First-principles data

Compound, Space group, Theory, V/N [Å3/atom], expt.
scandium thallium carbide (Sc2Tl2C), "P-3m1, trigonal", PBEsol, 19.5, -
ClNO2Rb2, "Amm2, orthorhombic", r2SCAN+rVV10, 21.6, -
niobium indium carbide (Nb2In7C), "P-3m1, trigonal", PBEsol, 21.2, -
KAuSe, Cmcm, HSE06, 31.6, volume = 29.27 Å³/atom (diffraction)
KTl4, I4/mmm, r²SCAN, 34.8, -
YPaH6, Pm-3, r²SCAN, 9.0, -
γ-GeSe, P63mc, rev-vdW-DF2, 24.1, GeSe (Pnma): volume = 22.57 Å³/atom (diffraction)
PbSe (lead selenide), "Cmcm, orthorhombic", r2SCAN+rVV10, 28.4, "PbSe (Fm-3m): volume = 28.45 Å³/atom (120 K, diffraction)"
SbOBr (antimony oxybromide), "Pnma, orthorhombic", r2SCAN+D3, 24.8, -
terbium indium antimonide (Tb3InSb4), "Pm-3m, cubic", r2SCAN+rVV10, 29.8, -
yttrium bismuth thorium oxide (Y2BiThO4), "P4/mmm, tetragonal", r2SCAN+rVV10, 18.0, -
sodium tin antimonide (Na6SnSb), "P3m1, trigonal", r²SCAN, 30.1, -
Li3VO4 (lithium orthovanadate), "P-43m, cubic", r²SCAN, 10.4, Li3VO4 (Pmn21): volume = 10.65 Å³/atom (diffraction)
TiP2S6, R3, r2SCAN+rVV10, 22.1, TiP2S6 (Fdd2): volume = 24.13 Å³/atom (diffraction)
lanthanum copper silicide (LaCuSi3), "I4mm, tetragonal", r²SCAN, 17.8, -
NiMnF6, R-3, r2SCAN+U, 11.5, -
sodium copper hafnium selenide (NaCuHfSe3), "Cmcm, orthorhombic", r²SCAN, 21.8, NaCuHfSe3 (Pnma): volume = 22.00 Å³/atom (diffraction)
calcium niobium tungsten selenide (CaNb2WSe6), "P-62m, hexagonal", r²SCAN, 23.4, -
lead zinc sulfide (Pb5Zn8S8), "P3m1, trigonal", r²SCAN, 23.0, -
silver cobalt oxide (Ag2CoO2), "P-3m1, trigonal", r²SCAN, 12.2, -
InPS4, "Pc, monoclinic", r2SCAN+rVV10, 23.9, InPS4 (I-4): volume = 23.87 Å³/atom (diffraction)
Cs3IO5, "Cmcm, orthorhombic", HSE06, 22.8, -
β-niobium oxyphosphate, "P21/c, monoclinic", r²SCAN, 14.3, volume = 14.10 Å³/atom (diffraction)
BBrSe, "P21/c, monoclinic", r2SCAN+rVV10, 25.2, -
barium nickel phosphide (BaNi2P2), "I4/mmm, tetragonal", r²SCAN, 18.3, -
Na2O6TeZn2, "C2221, orthorhombic", r²SCAN, 12.1, -
Ba2Cd, I4/mmm, rev-vdW-DF2, 44.7, volume = 46.23 Å³/atom (diffraction)
RbTl2F3, I4/mmm, r2SCAN+rVV10, 21.2, -
Sr-Pb compound Sr2Pb, "P63/mmc, hexagonal", r²SCAN, 37.2, Sr2Pb (Pnma): volume = 38.47 Å³/atom (diffraction)
CaTiO3 (calcium titanate), "R-3, rhombohedral", HSE06, 12.1, "CaTiO3 (Pnma): volume = 11.18 Å³/atom (298 K, diffraction)"
Cd2KSbSe4, "C2, monoclinic", r2SCAN+rVV10, 27.8, -
LaYAu, Pnma, PBEsol, 27.7, -